Simulation summary

At the DFT-r2SCAN level, RbEr2Cu3Se5 (Cmcm) shows an average volume per atom of 22.7 Å3/atom. Experimentally, it has a volume of 22.87 Å³/atom (diffraction). At the DFT-r2SCAN level, Ca2Cu2Ge3 (Cmcm) shows an average volume per atom of 18.9 Å3/atom. According to DFT-r2SCAN, erbium stannate pyrochlore has an average volume per atom of 12.5 Å3/atom. According to DFT-PBEsol, Ta3AsTe3 (P63/m) has an average volume per atom of 23.1 Å3/atom. According to r²SCANh, palladium(II) selenide (P42/m) has an average volume per atom of 19.9 Å3/atom. In experiments on PdSe (P42/mbc), the volume is 19.50 Å³/atom (153 K, diffraction). At the r²SCANh level, Ag2ZnZrSe4 (I-4) (spin-unpolarized) shows an average volume per atom of 26.4 Å3/atom. According to r²SCAN+rVV10, AgHg2AlS4 (I-42m) has an average volume per atom of 23.2 Å3/atom. At the DFT-r2SCAN level, NdCu3S3 (P-31m) shows an average volume per atom of 18.3 Å3/atom. At the DFT-r2SCAN level, Y2CuSb4 (P-4m2) shows an average volume per atom of 25.3 Å3/atom. At the r²SCAN+rVV10 level, ZnHfF6 (R-3) shows an average volume per atom of 13.3 Å3/atom. At the r²SCAN+rVV10 level, α-TiNBr (Pmmn) shows an average volume per atom of 18.2 Å3/atom. Experimentally, TiNBr (Pmmn) has a volume of 18.26 Å³/atom (diffraction). According to DFT-HSE06, X2-scandium oxyorthosilicate has an average volume per atom of 11.8 Å3/atom. According to r²SCAN+rVV10, manganese phosphorus triselenide (C2/m) has an average volume per atom of 23.6 Å3/atom. At the r²SCAN+rVV10 level, In2GeSiSe6 (P31m) shows an average volume per atom of 25.3 Å3/atom. According to r²SCAN+rVV10, Li4Pd2Sn (P1) has an average volume per atom of 15.4 Å3/atom. At the DFT-HSE06 level, Sc3IrO6 (R-3) shows an average volume per atom of 11.7 Å3/atom. According to DFT-r2SCAN, AlSiPo (R-3m) has an average volume per atom of 29.4 Å3/atom. At the r²SCAN+rVV10 level, tantalum nickel selenide (Cmcm) shows an average volume per atom of 22.1 Å3/atom. At the DFT-HSE06 level, CuZn2(AsO4)2 (P-1) shows an average volume per atom of 12.2 Å3/atom. In the lab, it shows a volume of 12.06 Å³/atom (diffraction). According to DFT-HSE06, Co17Ge7O32 (P-43m) has an average volume per atom of 10.3 Å3/atom. According to DFT-r2SCAN, Be15TlGe16P32 (P-4) has an average volume per atom of 17.8 Å3/atom. At the DFT-r2SCAN level, Sc16Cu32Ga15Si (Im-3m) shows an average volume per atom of 14.3 Å3/atom. At the r²SCAN+rVV10 level, PdHg8As15 (P1) shows an average volume per atom of 24.9 Å3/atom. At the DFT-r2SCAN level, TiPt12In3 (P4/mmm) shows an average volume per atom of 15.9 Å3/atom. According to DFT-HSE06, Ag16MnGe7O24 (P1) has an average volume per atom of 14.7 Å3/atom. According to DFT-r2SCAN, Zr4TiN5 (I4/m) has an average volume per atom of 11.6 Å3/atom. At the r²SCAN+rVV10 level, K4ThO4 (C2/m) shows an average volume per atom of 20.4 Å3/atom. According to DFT-r2SCAN, CsCuSe4 (P212121) has an average volume per atom of 30.3 Å3/atom. According to r²SCAN+rVV10, LiIn5S8 (P-42m) has an average volume per atom of 24.8 Å3/atom. According to r²SCAN+rVV10, Ag2PdPt3S8 (P2/m) has an average volume per atom of 19.1 Å3/atom. According to DFT-r2SCAN, ScInTe3 (R3m) has an average volume per atom of 34.1 Å3/atom. According to DFT-r2SCAN, Pb3TiO6 (Cmc21) has an average volume per atom of 15.5 Å3/atom.